Computed values

At the rVV10 level, a two-dimensional (2D) nanosheet of ordered W$_{0.25}$Mo$_{0.75}$SeTe (Cm, monoclinic) (number of layers: 3) shows a theoretical electronic band gap of 0.18 eV.
At the HISS level, the (101) surface of Ba5Ag (P4/mmm) (8.1 Å film) shows a theoretical electronic band gap of 0.00 eV.
According to GW (G₀W₀@r²SCAN), LaFeF6 (Fm-3m) has a theoretical electronic band gap of 7.18 eV.
According to HSE06 hybrid DFT, Ca$_{2}$GdYLi$_{4}$Pb$_{4}$ (C2/m, monoclinic) has a theoretical electronic band gap of 0.00 eV.
According to HSE06 hybrid DFT, Cd4Zn3HgSe4Te4 (Cm) has a theoretical electronic band gap of 0.65 eV.
According to HSEsol, the ordered In$_{0.6}$Al$_{0.4}$P(010) surface (Cm, monoclinic) (8.1 Å thick film) has a theoretical electronic band gap of 2.06 eV. Experimentally, In0.6Al0.4P (alloy, P63mc) has a band gap of 2.23 eV (nanostructure, 300 K, photoluminescence).
According to HSE06 hybrid DFT, the CaLaZn(110) surface (I4mm, tetragonal) (5.1 Å thick film) has a theoretical electronic band gap of 0.00 eV.
At the DFT (PBEsol) level, the Hf$_{4}$MoGe$_{3}$(101) surface (I4/mcm, tetragonal) (4.7 Å thick film) shows a theoretical electronic band gap of 0.00 eV.
At the HSE06 hybrid DFT level, a (100)-oriented film of Y$_{2}$Ge$_{3}$N$_{4}$O$_{3}$ (thickness: approx. 8 Å, indexing: ordered cell, substitution: As for outermost N) shows a theoretical electronic band gap of 1.09 eV.
According to HSEsol, the Y$_{4}$ScAg$_{5}$(101) surface (P4/mmm, tetragonal) (10.3 Å thick film) has a theoretical electronic band gap of 0.00 eV.
At the HSE06 hybrid DFT level, the Ca$_{4}$GeS$_{5}$(100) surface (I4, tetragonal) (8.9 Å thick film) shows a theoretical electronic band gap of 3.23 eV.
At the HSE06 hybrid DFT level, the (110) surface of TiNbV (P4/nmm) (6.7 Å film) shows a theoretical electronic band gap of 0.00 eV.
At the HSE06+D3(BJ) level, a two-dimensional (2D) nanosheet of Ta$_{2}$WMo$_{2}$S$_{10}$ (Cm, monoclinic) (number of layers: 2) shows a theoretical electronic band gap of 0.00 eV.
At the HISS level, the MgZn$_{2}$Te$_{3}$(100) surface (I-4m2, tetragonal) (6.5 Å thick film) shows a theoretical electronic band gap of 2.77 eV.
According to DFT (PBEsol), the (100) surface of Mg4RhNi (I422) (9.3 Å film) has a theoretical electronic band gap of 0.00 eV.
According to r²SCAN+D4, orthorhombic SiAs2 (Pbam) has a theoretical electronic band gap of 1.29 eV.
According to HISS, the (001) surface of NbCo (Pnma) (7.5 Å film) has a theoretical electronic band gap of 0.00 eV.
At the PBEsol+SOC level, a sheet of Zr3VS8 (R-3m) (2 layers) shows a theoretical electronic band gap of 0.00 eV.
At the HSE06 hybrid DFT level, the TaMo$_{2}$(110) surface (P4/mmm, tetragonal) (6.7 Å thick film) shows a theoretical electronic band gap of 0.00 eV.
At the MS-B86bl level, the MoPd$_{5}$(010) surface (Cmmm, orthorhombic) (5.8 Å thick film) shows a theoretical electronic band gap of 0.00 eV.
At the HSE06+D3(BJ) level, HfZr$_{2}$S$_{2}$Te$_{4}$ (Cm, monoclinic) shows a theoretical electronic band gap of 0.00 eV.
According to DFT (PBEsol), Pd$_{4}$Co$_{3}$CuO$_{8}$ (R-3m, rhombohedral) has a theoretical electronic band gap of 0.00 eV.
According to DFT (PBEsol), the (10-10) surface of Y3CuGa2Al3 (P-62m) (6.0 Å film) has a theoretical electronic band gap of 0.00 eV.
According to rMGGAC, the (100) surface of AgIBr2 (C2/m) (11.0 Å film) has a theoretical electronic band gap of 1.28 eV.
At the HSE06 hybrid DFT level, the Mg$_{2}$Rh(10-10) surface (P-62m, hexagonal) (6.5 Å thick film) shows a theoretical electronic band gap of 0.00 eV.
According to HISS, the BaCuPS$_{4}$(100) surface (I-4, tetragonal) (13.5 Å thick film) has a theoretical electronic band gap of 3.92 eV.
According to DFT (PBEsol), a (001)-oriented film of NiBiSe (slab thickness of about 9 Å) has a theoretical electronic band gap of 0.00 eV.
According to DFT-LDA, the (11-20) surface of BaRhO6I (P312) (5.2 Å film) has a theoretical electronic band gap of 0.69 eV.
At the HSEsol level, NbV$_{4}$W$_{5}$ (P4/mmm, tetragonal) shows a theoretical electronic band gap of 0.00 eV.
According to HSE06 hybrid DFT, Nb$_{4}$CoAg$_{2}$ (Cmmm, orthorhombic) has a theoretical electronic band gap of 0.00 eV.
At the HISS level, MgHf4In5 (P4/mmm) shows a theoretical electronic band gap of 0.00 eV.
According to HISS, Ta6Mo (R-3) has a theoretical electronic band gap of 0.00 eV.